| Compound | Space group | System | Functional | Remark | Theoretical smallest direct gap [eV] | observed |
|---|---|---|---|---|---|---|
| (110)-oriented chalcopyrite-type CuPN2 surface | - | slab thickness = 4.6 Å | DFT-r2SCAN | - | 1.620 | - |
| (010)-oriented Si5C2Ge3 surface | Cm, monoclinic | slab thickness = 3.5 Å | DFT-r2SCAN | - | 0.928 | - |
| (110)-oriented fluorite-type SrCl2 surface | - | slab thickness = 22.0 Å | DFT (LDA) | - | 4.374 | bulk SrCl2 (Fm-3m): band gap 7.5 eV |
| InAs | - | (110) film, about 9 Å thick, with N for the outermost As | HSE06@PBE | doubtful: the gap is so narrow that the bands may be crossed or inverted | 0.086 | - |
| AgAlO2 | Pna21 | (010) surface, 10.3 Å film | DFT-r2SCAN | - | 1.377 | - |
| (001)-oriented cubic ScN surface | - | slab thickness = 6.8 Å | DFT-r2SCAN | - | 0.547 | bulk ScN (rock-salt, Fm-3m): smallest direct gap 2.1 eV |
| Ge2PBr | Pmn21 | sheet, 1 layer | HSE06@PBE | - | 1.744 | - |
| Al2Ga2P3As | R3m, rhombohedral | - | DFT (LDA) | - | 1.115 | - |
| (100)-oriented GaIn4Sb5 surface | Imm2, orthorhombic | slab thickness = 4.6 Å | WC | - | 1.272 | bulk Ga0.2In0.8Sb (alloy, F-43m): band gap 0.23 eV (polycrystal, 300 K, electrical and optical) |
| (11-20)-oriented Mg3STe2 surface | P-3m1, trigonal | slab thickness = 6.0 Å | DFT-HSE06 | - | 0.680 | - |
| (0001)-oriented β-Si3N4 surface | P63/m, hexagonal | slab thickness = 7.3 Å | DFT (LDA) | - | 1.942 | bulk Si3N4 (Fd-3m): band gap 4.85 eV (powder, soft X-ray emission and absorption) |
| (11-20)-oriented GaAgO2 surface | P3m1, trigonal | slab thickness = 9.4 Å | DFT-PBE | - | 0.424 | bulk GaAgO2 (β, cristobalite structure, Pna21): band gap 2.18 eV |
| Zn3SSeTe | P3m1 | (11-20) surface, 6.1 Å film | PBE0@PBE | - | 3.518 | - |
| (110)-oriented Al2YN3 surface | Cmc21, orthorhombic | slab thickness = 5.0 Å | DFT-HSE06 | - | 2.519 | - |
| (010)-oriented ZnHgCdS3 surface | Imm2, orthorhombic | slab thickness = 4.0 Å | PBE0@PBE | - | 3.463 | - |
| (100)-oriented HgSO4 surface | Pmn21, orthorhombic | slab thickness = 9.8 Å | DFT (LDA) | - | 1.810 | - |